{"compound": "RuNiSi2", "space_group": "P4/mmm", "method": "PET-OMat-S (machine-learned potential)", "shear modulus (Hill average) [GPa]": 65.85, "Young's modulus (Hill average) [GPa]": 178.7, "elastic constant C11 [GPa]": 298.6, "elastic constant C12 [GPa]": 141.9, "elastic constant C13 [GPa]": 173.9, "elastic constant C33 [GPa]": 302.2}
{"compound": "marcasite-type OsP2", "space_group": "Pnnm", "method": "LDA", "shear modulus (Hill average) [GPa]": 168.7, "Young's modulus (Hill average) [GPa]": 408.2, "Poisson's ratio (Hill average)": 0.210, "longitudinal speed of sound in a polycrystal [km/s]": 6.877, "transverse speed of sound in a polycrystal [km/s]": 4.167}
{"compound": "cooperite (PtS)", "system": "[001] axis strained uniaxially by +1%", "method": "GGA-PBEsol", "shear modulus (Hill average) [GPa]": 34.68, "Young's modulus (Hill average) [GPa]": 96.51, "elastic constant C11 [GPa]": 208.6, "elastic constant C12 [GPa]": 65.80, "elastic constant C13 [GPa]": 138.2}
{"compound": "LuAsO4", "space_group": "I4_1/amd", "method": "PET-OMAD-S (machine-learned potential)", "shear modulus (Hill average) [GPa]": 55.26, "Young's modulus (Hill average) [GPa]": 143.4, "elastic constant C11 [GPa]": 187.6, "elastic constant C12 [GPa]": 54.03, "elastic constant C13 [GPa]": 76.49, "elastic constant C33 [GPa]": 311.9}
{"compound": "MoZr3N4", "space_group": "P-6m2", "method": "PET-OMAD-S (machine-learned potential)", "shear modulus (Hill average) [GPa]": 124.9, "Young's modulus (Hill average) [GPa]": 322.2, "elastic constant C11 [GPa]": 426.6, "elastic constant C12 [GPa]": 164.9, "elastic constant C13 [GPa]": 174.6, "elastic constant C33 [GPa]": 412.0}
{"compound": "rock-salt NaCl", "space_group": "Fm-3m", "measured": "shear modulus 14.71 GPa (300 K, isotropic average from single-crystal constants), Young's modulus 42 GPa (single crystal, whisker, along its axis), C11 48.6 GPa (NaCl type, single crystal), C12 12.4 GPa (rock-salt, single crystal, 298 K), C44 13.31 GPa (4.2 K)", "method": "GGA-PBEsol", "shear modulus (Hill average) [GPa]": 15.28, "Young's modulus (Hill average) [GPa]": 38.33, "elastic constant C11 [GPa]": 55.34, "elastic constant C12 [GPa]": 11.31, "elastic constant C44 [GPa]": 11.92}
{"compound": "ZrWC", "space_group": "P3m1", "method": "PET-OMat-S (machine-learned potential)", "shear modulus (Hill average) [GPa]": 89.83, "Young's modulus (Hill average) [GPa]": 234.8, "elastic constant C11 [GPa]": 372.3, "elastic constant C12 [GPa]": 106.7, "elastic constant C13 [GPa]": 124.6, "elastic constant C33 [GPa]": 365.9}
{"compound": "TlBiSe2", "space_group": "C2/m", "method": "PET-OMAD-S (machine-learned potential)", "shear modulus (Hill average) [GPa]": 19.02, "Young's modulus (Hill average) [GPa]": 49.15, "Poisson's ratio (Hill average)": 0.292, "longitudinal speed of sound in a polycrystal [km/s]": 2.795, "transverse speed of sound in a polycrystal [km/s]": 1.515, "elastic Debye temperature [K]": 164.5}
{"compound": "BaSe3", "space_group": "P-421m", "method": "PET-OMAD-S (machine-learned potential)", "shear modulus (Hill average) [GPa]": 21.84, "Young's modulus (Hill average) [GPa]": 54.11, "elastic constant C11 [GPa]": 56.95, "elastic constant C12 [GPa]": 34.26, "elastic constant C13 [GPa]": 20.59, "elastic constant C33 [GPa]": 49.93}
{"compound": "Au", "measured": "shear modulus 28.5 GPa (polycrystal, hard drawn), Young's modulus 78 GPa (isotropic), C11 186 GPa (fcc, single crystal, 298 K), C12 157 GPa (fcc), C44 42.4 GPa (cubic, single crystal, 298 K, adiabatic), Poisson's ratio 0.42 (hard drawn)", "method": "SevenNet-l3i5 (machine-learned potential)", "shear modulus (Hill average) [GPa]": 9.85, "Young's modulus (Hill average) [GPa]": 28.87, "elastic constant C11 [GPa]": 154.2, "elastic constant C12 [GPa]": 131.5, "elastic constant C44 [GPa]": 8.96, "Poisson's ratio (Hill average)": 0.465}
{"compound": "TiNbTaAl5", "space_group": "P4/mmm", "method": "PET-MAD-S 1.6 (machine-learned potential)", "shear modulus (Hill average) [GPa]": 51.68, "Young's modulus (Hill average) [GPa]": 135.7, "elastic constant C11 [GPa]": 154.1, "elastic constant C12 [GPa]": 131.2, "elastic constant C13 [GPa]": 82.46, "elastic constant C33 [GPa]": 188.0}
{"compound": "zircon-type LuVO4", "space_group": "I41/amd", "method": "GGA-PBEsol", "shear modulus (Hill average) [GPa]": 54.86, "Young's modulus (Hill average) [GPa]": 146.4, "elastic constant C11 [GPa]": 268.5, "elastic constant C12 [GPa]": 56.19, "elastic constant C13 [GPa]": 93.02}
{"compound": "c-BN", "measured": "shear modulus 409 GPa (cubic), Young's modulus 850 GPa (cubic, polycrystal, bulk, 100 nm indent depth, nanoindentation), C11 820 GPa (cubic, 298 K), C12 190 GPa (cubic (c-BN)), C44 480 GPa", "method": "rev-vdW-DF2", "shear modulus (Hill average) [GPa]": 383.5, "Young's modulus (Hill average) [GPa]": 858.1, "elastic constant C11 [GPa]": 781.7, "elastic constant C12 [GPa]": 172.0, "elastic constant C44 [GPa]": 447.1}
{"compound": "BeHfSi", "space_group": "P6_3/mmc", "method": "GGA-PBEsol", "shear modulus (Hill average) [GPa]": 125.8, "Young's modulus (Hill average) [GPa]": 297.2, "elastic constant C11 [GPa]": 325.5, "elastic constant C12 [GPa]": 75.56, "elastic constant C13 [GPa]": 87.31, "elastic constant C33 [GPa]": 252.8}
{"compound": "NaBiS2", "space_group": "R-3m", "method": "GGA-PBEsol", "shear modulus (Hill average) [GPa]": 26.24, "Young's modulus (Hill average) [GPa]": 65.61, "elastic constant C11 [GPa]": 91.82, "elastic constant C12 [GPa]": 27.45, "elastic constant C13 [GPa]": 26.03}
{"compound": "β-cristobalite SiO2", "space_group": "I-42d", "system": "under 4 GPa", "measured": "SiO2 (amorphous, fused silica) at ambient pressure: shear modulus 31.2 GPa (listed as c44 of the isotropic solid); SiO2 (amorphous, vitreous) at ambient pressure: Young's modulus 73 GPa (298 K)", "method": "GGA-PBEsol", "shear modulus (Hill average) [GPa]": 28.73, "Young's modulus (Hill average) [GPa]": 68.00, "elastic constant C11 [GPa]": 82.22, "elastic constant C12 [GPa]": -18.83, "elastic constant C13 [GPa]": 33.33}
{"compound": "ScInN2", "space_group": "R-3m", "method": "PET-OMat-S (machine-learned potential)", "shear modulus (Hill average) [GPa]": 107.1, "Young's modulus (Hill average) [GPa]": 267.6, "elastic constant C11 [GPa]": 344.9, "elastic constant C12 [GPa]": 104.8, "elastic constant C13 [GPa]": 89.62, "elastic constant C33 [GPa]": 344.6}
{"compound": "rocksalt ScP", "space_group": "Fm-3m", "method": "CHGNet 0.3.0 (machine-learned potential)", "shear modulus (Hill average) [GPa]": 24.06, "Young's modulus (Hill average) [GPa]": 65.03, "elastic constant C11 [GPa]": 96.58, "elastic constant C12 [GPa]": 61.06, "elastic constant C44 [GPa]": 29.49, "Poisson's ratio (Hill average)": 0.351}
{"compound": "K4ICl3", "space_group": "Pm-3m", "method": "PET-OMAD-S (machine-learned potential)", "shear modulus (Hill average) [GPa]": 8.46, "Young's modulus (Hill average) [GPa]": 21.63, "highest zone-centre vibration of the computed cell [cm⁻¹]": 176.1, "energy of mixing from KCl and KI in the Fm-3m structure [meV/atom]": 41.49, "Poisson's ratio (Hill average)": 0.279, "longitudinal speed of sound in a polycrystal [km/s]": 3.416}
{"compound": "NaCl-type CaS", "method": "GGA-PBEsol", "shear modulus (Hill average) [GPa]": 42.15, "Young's modulus (Hill average) [GPa]": 103.0, "elastic constant C11 [GPa]": 139.2, "elastic constant C12 [GPa]": 23.13, "elastic constant C44 [GPa]": 33.94, "Poisson's ratio (Hill average)": 0.222}
{"compound": "TiWN", "space_group": "I4_1md", "method": "PET-OMat-S (machine-learned potential)", "shear modulus (Hill average) [GPa]": 81.23, "Young's modulus (Hill average) [GPa]": 218.0, "elastic constant C11 [GPa]": 417.2, "elastic constant C12 [GPa]": 183.1, "elastic constant C13 [GPa]": 157.7, "elastic constant C33 [GPa]": 284.9}
{"compound": "GaBSb2", "space_group": "P-4m2", "method": "GGA-PBEsol", "shear modulus (Hill average) [GPa]": 42.96, "Young's modulus (Hill average) [GPa]": 107.5, "elastic constant C11 [GPa]": 128.3, "elastic constant C12 [GPa]": 37.61, "elastic constant C13 [GPa]": 47.51, "elastic constant C33 [GPa]": 126.0}
{"compound": "HfTiNi2Sn2", "space_group": "P-4m2", "method": "PET-OMAD-S (machine-learned potential)", "shear modulus (Hill average) [GPa]": 69.27, "Young's modulus (Hill average) [GPa]": 175.8, "highest zone-centre vibration of the computed cell [cm⁻¹]": 250.5, "energy of mixing from HfNiSn and TiNiSn in the F-43m structure [meV/atom]": 9.404, "Poisson's ratio (Hill average)": 0.269, "longitudinal speed of sound in a polycrystal [km/s]": 4.905}
{"compound": "MgHgSe2", "space_group": "R3m", "method": "GGA-PBEsol", "shear modulus (Hill average) [GPa]": 14.32, "Young's modulus (Hill average) [GPa]": 39.14, "elastic constant C11 [GPa]": 75.51, "elastic constant C12 [GPa]": 41.20, "elastic constant C13 [GPa]": 33.88}
{"compound": "rhombohedral Ni3Se2", "space_group": "R32", "method": "PET-OMAD-S (machine-learned potential)", "shear modulus (Hill average) [GPa]": 51.92, "Young's modulus (Hill average) [GPa]": 136.1, "elastic constant C11 [GPa]": 204.4, "elastic constant C12 [GPa]": 110.2, "elastic constant C13 [GPa]": 65.40, "elastic constant C33 [GPa]": 196.6}
{"compound": "Mg4PbGe", "space_group": "P4/mmm", "method": "PET-OMAD-S (machine-learned potential)", "shear modulus (Hill average) [GPa]": 29.88, "Young's modulus (Hill average) [GPa]": 72.50, "highest zone-centre vibration of the computed cell [cm⁻¹]": 293.9, "energy of mixing from Mg2Pb and Mg2Ge in the Fm-3m structure [meV/atom]": 19.57, "Poisson's ratio (Hill average)": 0.213, "longitudinal speed of sound in a polycrystal [km/s]": 4.333}
{"compound": "monteponite (CdO)", "method": "GGA-PBEsol", "shear modulus (Hill average) [GPa]": 48.27, "Young's modulus (Hill average) [GPa]": 130.4, "elastic constant C11 [GPa]": 214.4, "elastic constant C12 [GPa]": 111.6, "elastic constant C44 [GPa]": 46.26, "Poisson's ratio (Hill average)": 0.351}
{"compound": "InAlAsSb", "space_group": "P3m1", "method": "PET-OMAD-S (machine-learned potential)", "shear modulus (Hill average) [GPa]": 24.96, "Young's modulus (Hill average) [GPa]": 64.49, "elastic constant C11 [GPa]": 86.50, "elastic constant C12 [GPa]": 38.15, "elastic constant C13 [GPa]": 28.93, "elastic constant C33 [GPa]": 99.87}
{"compound": "hexagonal-diamond Ge", "system": "relaxed from the hexagonal diamond structure", "measured": "Ge (Fd-3m): shear modulus 55 GPa (polycrystal, 298 K), Young's modulus 131.6 GPa (isotropic aggregate from single-crystal data)", "method": "GGA-PBEsol", "shear modulus (Hill average) [GPa]": 46.32, "Young's modulus (Hill average) [GPa]": 112.8, "elastic constant C11 [GPa]": 133.7, "elastic constant C12 [GPa]": 37.86, "elastic constant C13 [GPa]": 24.82, "elastic constant C33 [GPa]": 155.7}
{"compound": "NiWMoAl", "space_group": "F-43m", "method": "r²SCAN", "shear modulus (Hill average) [GPa]": 62.14, "Young's modulus (Hill average) [GPa]": 170.4, "elastic constant C11 [GPa]": 264.3, "elastic constant C12 [GPa]": 198.0, "elastic constant C44 [GPa]": 94.52, "Poisson's ratio (Hill average)": 0.371}
{"compound": "rutile SnO2", "measured": "shear modulus 101 GPa (single crystal, Voigt-Reuss-Hill average of ultrasonic elastic constants), Young's modulus 263 GPa (298 K), C11 261.7 GPa (single crystal), C12 177.2 GPa (cassiterite (rutile structure), 298 K), C13 155.5 GPa (cassiterite (rutile structure), 298 K), C33 449.6 GPa (single crystal)", "method": "GGA-PBEsol", "shear modulus (Hill average) [GPa]": 87.13, "Young's modulus (Hill average) [GPa]": 226.8, "elastic constant C11 [GPa]": 228.0, "elastic constant C12 [GPa]": 161.5, "elastic constant C13 [GPa]": 142.6, "elastic constant C33 [GPa]": 402.0}
{"compound": "MgZnSe2", "space_group": "R-3m", "method": "GGA-PBEsol", "shear modulus (Hill average) [GPa]": 35.25, "Young's modulus (Hill average) [GPa]": 91.07, "elastic constant C11 [GPa]": 124.1, "elastic constant C12 [GPa]": 51.76, "elastic constant C13 [GPa]": 42.95}